Within DFT-PBEsol, RbZn2Al2 (space group I4/mmm) is found to have a formation energy per atom of 0.20 eV atom⁻¹.

In3GaN4 (space group Pm) (+2% biaxial strain in the (010) plane) was studied in DFT-PBEsol, where its energy difference ΔE with respect to the unstrained lattice equals 8.753 meV/atom and its mean in-plane stress σ_∥ (positive = tensile) equals 5.047 GPa.

Within CHGNet 0.3.0 (machine-learned potential), PbHfO₃ (space group No. 55) (under uniaxial strain of -0.5% in the [010] direction) is found to have an energy difference ΔE with respect to the unstrained lattice of 0.179 meV/atom and an applied uniaxial stress (σ > 0 for tension) of -0.800 GPa.

Co₂FeCd (space group No. 225) was studied in DFT-PBE, where its D(E) averaged from about 0.2 eV below to about 0.2 eV above E_F equals 0.963 states/eV per atom, its mean carrier speed at the Fermi energy equals 2.643 10⁵ m/s, its spin polarization near the Fermi level equals -60.15 %, its G_Hill equals 42.81 GPa, its E_VRH equals 117.2 GPa and its stiffness matrix element C11 equals 170.3 GPa.

B2 RuTa was studied in DFT-r2SCAN, where its V/N equals 15.8 Å³ per atom. Measurements on it find a volume of 16.19 Å³/atom (diffraction).

Sc₂In (space group No. 194) was studied in WC, where its V/N equals 22.5 Å³ per atom.

ordered In₀.₅Ga₀.₅Sb (space group No. 156) was studied in DFT-PBEsol, where its V/N equals 31.6 Å³ per atom.

Within DFT-r2SCAN, Sc₂YAl₂N₅ (space group No. 166) (remark: doubtful: it includes the strain energy of another functional's geometry) is found to have a formation energy per atom of -1.73 eV atom⁻¹.